crystal  symmetry  theory  hole mass (harmonic mean over directions) [m_e]  experiment
CaMg2Bi2  P-3m1  DFT-PBE  0.102  hole mass 0.46 m_e (single crystal, density-of-states mass from room-temperature Seebeck and Hall data)